DFT results

gallium orthoniobate in C2/m by EV93 -> computed band gap 3.7 eV
Al2B2CaO7 in R32, at a pressure of 2 GPa by r2SCAN -> lowest optical phonon at the zone centre (negative if imaginary) -31.74 cm⁻¹, mean electronic relative permittivity 2.405, long-wavelength refractive index (mean over directions) 1.551, birefringence (extraordinary less ordinary index) -0.069
Al4Rh3Ru in P4/mmm by rMS-RPBEl -> density of states within about 0.2 eV of the Fermi level 0.215 states/eV per atom
Al2In2PSb3 in Pmm2 by r2SCAN+D4 (remark: doubtful) -> electron effective mass 0.15 m_e
CaF6Re in R-3, +2% (11-20) biaxial strain by PET-OMat-S (machine-learned potential) -> lowest optical phonon at the zone centre (negative if imaginary) 27.23 cm⁻¹
CdCu4Li5 in Cmmm by HSE06 -> lowest optical phonon at the zone centre (negative if imaginary) 54.57 cm⁻¹
SeSiY2 in R-3m, in the Sc2SiSe lattice by r2SCAN-L -> density of states within about 0.2 eV of the Fermi level 0.235 states/eV per atom, mean Fermi velocity 4.947 10⁵ m/s
Ag2Na2Se4Ti in C222 by PBEsol -> formation energy -0.8 eV/atom
cubic perovskite strontium ferrate(IV) in Pm-3m, ε_[001] = +1.5%, uniaxial by PBEsol -> magnetic moment 0.7 μB/atom [experiment: unstrained SrFeO3 (Pm-3m): saturation moment per atom = 0.7 μB (in a saturating field, 4 K, pulsed-field magnetization along [111])]
Al3As2InP2 in Cmm2 by AFQMC -> cohesive energy 3.864 eV/atom
PdPtTi2 in Cmmm by r2SCAN -> formation energy -0.8 eV/atom
calcium ferrate(VI) in I-4, in the CaRuO4 lattice by r2SCAN -> lowest optical phonon at the zone centre (negative if imaginary) 125.7 cm⁻¹